{"compound": "HfWSi", "space_group": "Pnma", "system": "K_Hf defect, 1 in every 8 substituted", "method": "r2SCAN+SOC", "remark": "doubtful: it includes the strain energy of another functional's geometry", "ΔE_sub [eV]": 5.71}
{"compound": "CuIn₂AsS₂", "space_group": "I4̄m2", "system": "Cl_S defect, 1 in every 10 substituted", "method": "PET-OMAD-S (machine-learned potential)", "ΔE_sub [eV]": 0.16}
{"compound": "Ti2Co3Cu3", "space_group": "Fmmm", "method": "HSE06", "V/N [A^3/atom]": 11.7}
{"compound": "Ti₃TaC₂", "space_group": "R3̄m", "system": "V_C (q = 0) defect (next to 2 Ta and 4 Ti), pure-element reservoirs, 24-atom supercell", "method": "PBEsol", "energy of formation [eV]": 2.89}
{"compound": "ZnIn₂MnO₆", "space_group": "R3", "method": "DD-r2SCANH", "calculated widest DOS gap near the Fermi level EF [eV]": 3.555, "calculated occupied-unoccupied gap [eV]": 3.555, "largest atomic spin magnetic moment [μB]": 2.792}
{"compound": "Ca8Pd6CuAg", "space_group": "Fmm2", "method": "LDA", "remark": "doubtful: it includes the strain energy of another functional's geometry", "enthalpy of mixing ΔH_mix from the Pmm2 end members Ca₄Pd₃Cu and Ca₄Pd₃Ag [meV per atom]": 0.861}
{"compound": "Ba₂As", "space_group": "I4/mmm", "system": "P_As defect, 1 in every 10 substituted", "method": "OFR2", "density of states N(E) averaged over approximately EF ± 0.4 eV [states/eV per atom]": 0.572}
{"compound": "Mg6Ir", "space_group": "Cmcm", "method": "HISS", "density of states N(E) averaged over approximately EF ± 0.4 eV [states/eV per atom]": 0.365}
{"compound": "ScAl₂N₃", "space_group": "P6̄m2", "method": "HSE06", "cell parameter a [Å]": 3.466, "length of lattice vector c [Å]": 12.68}
{"compound": "Ag₂GaBS₄", "space_group": "I4̄", "method": "PBEsol", "Debye temperature (elastic) [K]": 279.8}
{"compound": "FeSO₄", "space_group": "Pmn2₁", "method": "PBEsol", "remark": "not the ground state", "V/N [A^3/atom]": 11.0, "measured": "FeSO4 (Pnma): volume = 11.81 Å³/atom (293 K, diffraction)"}
{"compound": "NbPd₃", "space_group": "Pmmn", "method": "r²SCAN", "V/N [A^3/atom]": 15.3, "measured": "NbPd3 (I4/mmm): volume = 14.90 Å³/atom (diffraction)"}
{"compound": "Co₃Cu", "space_group": "P6̄m2", "system": "Al_Co defect (site 2 of 4), with 4.17% aluminum", "method": "PBEsol", "density of states N(E) averaged over approximately EF ± 0.4 eV [states/eV per atom]": 1.012, "near-EF spin polarization [%]": -52.76, "largest atomic spin magnetic moment [μB]": 1.649}
{"compound": "Pt2AuCuPd4", "space_group": "I4/mmm", "method": "EAM (force field)", "VRH shear modulus G [GPa]": 56.45, "VRH-averaged elastic modulus E [GPa]": 155.9, "C11 [GPa]": 316.9, "C12 [GPa]": 148.4, "C13 [GPa]": 193.1, "C33 [GPa]": 257.2}
{"compound": "YPd₅Si", "space_group": "P4/mmm", "system": "Cu_Pd defect (12-fold site), 1 in every 20 substituted", "method": "HSE06", "density of states N(E) averaged over approximately EF ± 0.4 eV [states/eV per atom]": 0.148}
{"compound": "PdRhSe₃", "space_group": "R3̄", "method": "PBEsol", "enthalpy of formation [eV per atom]": -0.35}
{"compound": "FrZnAs", "space_group": "P6̄m2", "system": "(112̄0) face, 10.6 Å slab", "method": "r2SCAN+SOC", "ionization energy [eV]": 3.17}
{"compound": "Ti₂TaCo₃", "space_group": "P4/mmm", "method": "PBEsol", "V/N [A^3/atom]": 12.9}
{"compound": "SrZnBiH", "space_group": "P3m1", "system": "(112̄0) face, 6.7 Å slab", "method": "PET-OMat-S (machine-learned potential)", "surface energy σ [J m-2]": 0.43}
{"compound": "AgIn₈", "space_group": "I4/mmm", "system": "(100) face, 9.8 Å slab", "method": "r²SCAN", "mean NN distance [Å]": 3.060, "film thickness (nucleus to nucleus) [Å]": 8.040, "shortest interatomic distance [Å]": 2.996}
{"compound": "In₂SeS", "space_group": "Imm2", "system": "Hᵢ (q = 0) defect, pure-element reservoirs, 32-atom supercell", "method": "MS0", "remark": "doubtful: it includes the strain energy of another functional's geometry", "energy of formation [eV]": 1.48}
{"compound": "HgB₂C₈N₈", "space_group": "P3̄m1", "method": "MACE-MPA-0+D3(BJ) (machine-learned potential)", "V/N [A^3/atom]": 18.8}
{"compound": "monoclinic FeAsO4", "space_group": "P21/c", "system": "(010) surface, 12.2 Å film", "method": "r2SCAN+rVV10", "remark": "not the ground state", "net magnetization [Bohr magnetons per atom]": 0.83}
{"compound": "ScInCrF₆", "space_group": "C2", "system": "Fᵢ (q = 0) defect, pure-element reservoirs, 27-atom supercell", "method": "r2SCAN+rVV10", "remark": "doubtful: it includes the strain energy of another functional's geometry", "energy of formation [eV]": -4.26}